Compound, Space group, Theory, Result, experimental value
K3Lu(O2)3, P-62m, DFT-HSE06, mean atomic volume 19 Å³ per atom, -
BaCuVSe4, P4/n, r2SCAN+rVV10, formation enthalpy -1.2 eV atom⁻¹, -
B-V2O5, C2/c, r2SCAN+U, ρ_calc 4.23 g/cm^3, V2O5 (Pmmn): density = 3.357 g/cm³
TlLuHgSe3, P-1, rev-vdW-DF2, theoretical band gap E_g 1.2 eV, -
Ca9FeO10, R-3m, r2SCAN+U, mean atomic volume 13 Å³ per atom, -
Zr6Fe17Ir6, Fm-3m, DFT-r2SCAN, formation enthalpy -0.3 eV atom⁻¹, -
RbScOsO6, P312, DFT-r2SCAN, net magnetic moment μ 0.0 μB/atom, -
BaPtCl4, P42/mmc, DFT-r2SCAN, mean atomic volume 32 Å³ per atom, -
SrCa2H4Te, P4/mmm, DFT-r2SCAN, net magnetic moment μ 0.0 μB/atom, -
NiAs-type MnSe, -, r2SCANh, largest site-resolved magnetic moment 4.44 μ_B; spontaneous magnetization 0.00 T; energy of the lowest non-ferromagnetic order relative to the ferromagnetic state -132 meV per magnetic atom, -
FePS, P21/c, DFT-HSE06, theoretical band gap E_g 2.1 eV, "band gap = 0.25 eV (arsenopyrite type, ceramic, thermal gap, from resistivity above 500 K, resistivity vs temperature)"
Ca2Mn3O8, C2/m, DFT-HSE06, theoretical band gap E_g 3.5 eV, -
alpha-LiAlH4, -, DFT-r2SCAN, r2SCAN-calculated ε_inf 2.90, -
LiLuO2, P21/m, DFT-HSE06, theoretical smallest valence-to-conduction band separation at the same k-point 6.10 eV; ρ_calc 8.45 g/cm^3; ΔE vs. competing phases 100 meV/atom, -
MnRuAs, P4/nmm, DFT-r2SCAN, theoretical band gap E_g 0.0 eV, -
FeGa3O6, Cm, DFT-HSE06, theoretical band gap E_g 3.7 eV, "Ga1.5Fe0.5O3 (alloy, C2/m): band gap = 2.78 eV (film, doped, optical transmission)"
MgC2O4, P21/c, DFT-r2SCAN, r2SCAN-calculated ε_inf 2.73, -
TlPbF3, R3c, DFT-HSE06, theoretical smallest valence-to-conduction band separation at the same k-point 4.78 eV, -
Cs2O, Pnma, r2SCAN+rVV10, formation enthalpy -1.2 eV atom⁻¹, "Cs2O (R-3m): formation enthalpy = -345.9 kJ/mol, or -1.195 eV/atom (298 K, thermochemical tables)"
rutile TiO2, P42/mnm, r2SCANh, theoretical band gap E_g 3.1 eV, "band gap = 3.09 eV (rutile, catalyst powder, 3 m2/g)"
InAlSnCl6, Pna21, DFT-r2SCAN, mean atomic volume 30 Å³ per atom, -
TlOF, Pmn21, DFT-HSE06, mean atomic volume 15 Å³ per atom, -
Sr2CoFeO6, R-3m, DFT-r2SCAN, mean atomic volume 11 Å³ per atom, -
MnCoZnGe, I-4m2, DFT-r2SCAN, largest site-resolved magnetic moment 3.56 μ_B; spontaneous magnetization 0.00 T; absolute DOS spin polarization at E_F 0.0 %; energy of the lowest non-ferromagnetic order relative to the ferromagnetic state -13.8 meV per magnetic atom, -